At the HSE06 level, an orthorhombic BeZnTe2(010) slab (Pna2_1, #33) (4.1 Å film) shows an EA of 2.78 eV.
At the r2SCAN level, the (11-20) facet of rhombohedral trihafnium tetranitride (Hf3N4) (R-3m, #166) (8.5 Å film) shows an EA of 2.27 eV.
According to mBEEF, a (10-10) slab of PbSnS2 (about 8 Å thick ({211} on the underlying cubic axes), with Hg for the outermost Pb) has an EA of 4.51 eV.
According to HISS, the (010) surface of Ga2AlNAs2 (Cm) (7.5 Å film) has an EA of 3.44 eV.
At the r2SCAN level, a (001) slab of Sc3Ga2N5 (about 8 Å thick ({110} on the underlying cubic axes)) shows an EA of 2.77 eV.
According to HSE06, a 2D sheet of monoclinic SnInS2Br (P2_1/m, #11) (1 layer) has an EA of 4.14 eV.
At the PBEsol level, a monoclinic CaYO2Cl(010) slab (C2/m, #12) (5.9 Å film) shows an EA of 1.61 eV.
When PbTe (Fm-3m) is measured, the electron affinity is 4.6 eV (photoemission). At the SCAN+rVV10 level, the (11-20) facet of hexagonal lead(II) telluride (PbTe) (P6_3/mmc, #194) (13.5 Å film) shows an EA of 3.98 eV.